GGA-PBEsol run on ordered TiGa0.5Al0.5 (space group Cmmm, no. 65), -0.75% (100) biaxial strain finished: calculated VBM–CBM gap = 0.00 eV
LAK run on TaTi2NiSi4 (space group Pm, no. 6) (remark: doubtful: it includes the strain energy of another functional's geometry) finished: formation energy from the elements = -0.41 eV per atom
PBE+rVV10L run on TiNbRu2 (space group P4/mmm, no. 123) finished: average DOS within approximately ±0.2 eV of the Fermi level = 0.800 states/eV per atom, average electron speed at the Fermi level = 3.300 10⁵ m/s
GW (G0W0 from PBE) run on sodium niobate (space group R3m, no. 160), shear strain of +6.75% between the [1-100] and [11-20] directions (remark: doubtful: the cells may differ in a second way, such as a distortion that only some of them made, so their differences needn't come from the stated change) finished: calculated VBM–CBM gap = 3.48 eV [measured: unstrained NaNbO3 (Pbcm): band gap = 3.4 eV (approximate typical value)]
GGA-PBE run on HfTaNb4N6 (space group P3m1, no. 156) finished: a-axis lattice constant = 3.142 Å, cell parameter along the c axis = 15.34 Å, volumetric mass density = 10.32 g/cm³, average nearest-neighbor distance ⟨dNN⟩ = 2.210 Å
LDA (VWN) run on MnFePtPd (space group Cmmm) finished: net spin moment = 1.74 Bohr magnetons per atom
MACE-MPA-0 (machine-learned potential) run on BC2P (space group P222_1, no. 17) finished: formation energy from the elements = 0.25 eV per atom
GGA-PBEsol run on fcc gold finished: average volume per atom = 17.2 Å3/atom [measured: volume = 16.88 Å³/atom (293 K, diffraction)]
GGA-PBEsol run on Cu3Au-type NaPb3 finished: average volume per atom = 28.5 Å3/atom [measured: volume = 29.13 Å³/atom (diffraction)]
GGA-PBE run on MoNb2N3 (space group P-62m, no. 189) finished: average DOS within approximately ±0.4 eV of the Fermi level = 0.358 states/eV per atom
HSEsol run on rutile titanium dioxide (space group P4_2/mnm, no. 136), -3% biaxial (001) strain at constant perpendicular cell length finished: calculated VBM–CBM gap = 3.40 eV [measured: unstrained TiO2 (rutile, P42/mnm): band gap = 3.0 eV]
GGA-PBE run on MgZn2O3 (space group P3m1, no. 156), +1.5% (0001) biaxial strain finished: average volume per atom = 12.6 Å3/atom
GGA-PBEsol run on CaHoPd2 (space group Fm-3m), -1.5% biaxial strain in the (001) plane (remark: not the ground state) finished: net spin moment = 0.91 Bohr magnetons per atom
GW (G0W0 from PBE) run on ordered In0.5Sc0.5N (space group P-4m2, no. 115), +1% (001) biaxial strain finished: calculated VBM–CBM gap = 2.10 eV
GGA-PBE run on SrCdF4 (space group R-3m, no. 166), at 4 GPa finished: average volume per atom = 14.6 Å3/atom
PET-OMat-S (machine-learned potential) run on CuGaSn (space group I4mm, no. 107) finished: C11 = 76.21 GPa, C12 = 51.32 GPa, C13 = 46.86 GPa, C33 = 74.34 GPa, C44 = -38.17 GPa
r²SCAN run on LaNiBN (space group P4/nmm, no. 129), +0.8% (110) biaxial strain finished: average DOS within approximately ±0.2 eV of the Fermi level = 0.438 states/eV per atom, E_strained − E_unstrained = 1.402 meV/atom, average in-plane stress (σxx + σyy)/2 (tensile > 0) = 2.228 GPa
r²SCAN run on Sr3CrFeO6 (space group R-3c, no. 167) finished: largest atomic spin magnetic moment = 4.050 Bohr magnetons
PBE+D3(BJ) run on trigonal selenium (remark: doubtful: it relaxed to a cell whose proportions differ from the given one's by over 8%) finished: average volume per atom = 24.4 Å3/atom [measured: volume = 26.10 Å³/atom (diffraction)]
GGA-PBE run on Cr3Fe3Bi2 (space group P-6m2, no. 187) finished: average volume per atom = 16.1 Å3/atom
GGA-PBEsol run on HfWVC2 (space group R3m) finished: volumetric mass density = 12.30 g/cm³, average nearest-neighbor distance ⟨dNN⟩ = 2.120 Å, a-axis lattice constant = 3.079 Å, cell parameter along the c axis = 21.57 Å, avg. NN distance at the W site (3 neighbors) = 2.080 Å
GGA-PBEsol run on titanium carbide (space group P6_3/mmc, no. 194) finished: C33 = 558.0 GPa, C44 = 147.0 GPa
GGA-PBEsol run on ordered BaHf0.5Zr0.5O3 (space group P4/mmm, no. 123), -0.8% (110) biaxial strain finished: static dielectric constant ε0 = 51.1
r²SCAN run on ordered In0.25Ga0.75Sb0.75As0.25 (space group Cm, no. 8) (remark: doubtful: it includes the strain energy of another functional's geometry) finished: formation energy from the elements = -0.26 eV per atom